Calculations on SnCd$_{4}$S$_{5}$ (R-3m) with r2SCAN meta-GGA yield a lattice constant a of 3.913 Å, a unit cell dimension c of 47.86 Å, a ρ$_{calc}$ of 5.720 g cm⁻³ and an average distance from each atom to its closest neighbor of 2.752 Å.
With r2SCAN meta-GGA, we obtain for Cu$_{3}$Al$_{3}$SeS$_{5}$ (P31m) (lattice fixed to that of Sc$_{3}$Cu$_{3}$SeS$_{5}$) a m$_{h}$* (harmonic average over directions) of 1.165 m₀.
Calculations on Rh$_{4}$TiMg$_{3}$ (P4/mmm) (+3.6% uniaxial deformation along [001]) with LAK yield a D(E) averaged from about 0.2 eV below to about 0.2 eV above E$_{F}$ of 0.348 states/eV per atom.
With CHGNet 0.3.0 (machine-learned potential), we obtain for wurtzite zinc(II) sulfide (+3% equibiaxial strain in (11-20)) an energy relative to the unstrained structure of 12.30 meV/atom and an avg. in-plane stress (+ = tension) of 3.017 GPa.
With r2SCAN meta-GGA, we obtain for cubic silver(I) molybdate an average volume per atom of 14.4 A^3/atom. Experiment gives it a volume of 14.45 Å³/atom (298 K, diffraction).
Calculations on Al$_{4}$CuAg$_{2}$ (R3m) (-2% equibiaxial strain in (0001)) with DFT (PBEsol) yield an average volume per atom of 15.1 A^3/atom.
With DFT (PBEsol), we obtain for Pt$_{3}$RhCa$_{2}$ (R-3m) a D(E) averaged from about 0.2 eV below to about 0.2 eV above E$_{F}$ of 0.403 states/eV per atom, a Hill-averaged shear modulus G$_{H}$ of 72.33 GPa, a Hill-averaged Young's modulus of 187.2 GPa, a c$_{11}$ of 260.0 GPa, a c$_{12}$ of 103.2 GPa and a c$_{13}$ of 94.00 GPa.
Calculations on orthorhombic BeSiN2 (Pna21) (+1.5% biaxial strain in the (001) plane) with HSEsol yield a calculated minimum direct energy gap of 6.598 eV.
Calculations on ordered Sr$_{0.5}$Ca$_{0.5}$Se$_{2}$ (P4/nbm) with DFT (PBEsol) yield a m$_{h}$* (harmonic average over directions) of 0.396 m₀, a Hill-averaged shear modulus G$_{H}$ of 28.92 GPa, a Hill-averaged Young's modulus of 72.67 GPa, a c$_{11}$ of 80.95 GPa and a c$_{12}$ of 54.77 GPa.
With WC, we obtain for Fe4PtNi (Cmmm) (+1.6% biaxial strain in the (001) plane) a total magnetic moment per atom of 1.81 μ_B/atom.
Calculations on PdHf$_{2}$N (Cmcm) (+3% strain along the [100] axis, no transverse cell relaxation) with HSE06 hybrid DFT yield a D(E) averaged from about 0.2 eV below to about 0.2 eV above E$_{F}$ of 0.498 states/eV per atom, an energy relative to the unstrained structure of 12.48 meV/atom and a uniaxial stress σ (positive in tension) of 9.044 GPa.
With r2SCAN+SOC, we obtain for GaPt$_{2}$Cr (P4/mmm) a total magnetic moment per atom of 0.00 μ_B/atom.
With MS-B86bl, we obtain for Al$_{3}$As$_{2}$Se (P-3m1) an E$_{f}$ of -0.35 eV per atom.
With GLLB-SC, we obtain for Zn6S2Te3Se (P1) (at 2 GPa) a m$_{h}$* (harmonic average over directions) of 0.324 m₀.
With r2SCAN meta-GGA, we obtain for MnNaPO$_{5}$ (P-1) a ρ$_{calc}$ of 3.796 g cm⁻³, an average distance from each atom to its closest neighbor of 1.686 Å, a lattice constant a of 5.266 Å, a unit-cell parameter b of 5.266 Å, a unit cell dimension c of 6.803 Å and a ⟨d⟩ from the Na site to its 6 NNs of 2.364 Å.
With rev-vdW-DF2, we obtain for C15 Al$_{2}$Pu (remark: not the ground state; doubtful: it includes the strain energy of another functional's geometry) an E$_{f}$ of -0.45 eV per atom. As measured, it has a formation enthalpy of -142.3 kJ/mol (solution calorimetry).
Calculations on MnB4 (Immm) with WC yield a total magnetic moment per atom of 0.10 μ_B/atom.
Calculations on Bi$_{4}$Cu$_{3}$La$_{3}$ (I-43d) with r2SCAN meta-GGA yield a lattice constant a of 10.08 Å, a ρ$_{calc}$ of 9.357 g cm⁻³, an average distance from each atom to its closest neighbor of 2.888 Å, a shortest La nearest-neighbour distance of 3.087 Å and a longest La–neighbour distance in the first coordination sphere of 3.528 Å. As measured, it has a = 9.97 Å.
Calculations on Sn2GeSe3 (C2/m) (C2/m order) with vdW-DF-cx yield a calculated E$_{gap}$ of 0.00 eV.
Calculations on Fe5Zn (Cmmm) with DFT (PBEsol) yield a lattice constant a of 3.965 Å, a unit-cell parameter b of 11.85 Å, a unit cell dimension c of 2.876 Å, a ρ$_{calc}$ of 8.468 g cm⁻³ and an average distance from each atom to its closest neighbor of 2.424 Å.
Calculations on C$_{2}$H$_{8}$N$_{6}$NiS$_{2}$ (P2$_{1}$/c) with optB88-vdW yield a calculated minimum direct energy gap of 1.591 eV.
Calculations on Nb4WB6 (Cmmm) with r2SCAN meta-GGA yield a ρ$_{calc}$ of 8.812 g cm⁻³, an average distance from each atom to its closest neighbor of 2.082 Å, a lattice constant a of 3.147 Å, a unit-cell parameter b of 22.64 Å, a unit cell dimension c of 3.281 Å and a ⟨d⟩ from the W site to its 12 NNs of 2.444 Å.
Calculations on ordered InP$_{0.25}$As$_{0.5}$Sb$_{0.25}$ (I-4) with DFT (PBEsol) yield an average volume per atom of 29.0 A^3/atom.
With DD-r2SCANH, we obtain for Zn$_{2}$BeSe$_{2}$Te (P3m1) (+2.25% (10-10) biaxial strain, out-of-plane dimension fixed) a calculated minimum direct energy gap of 1.634 eV.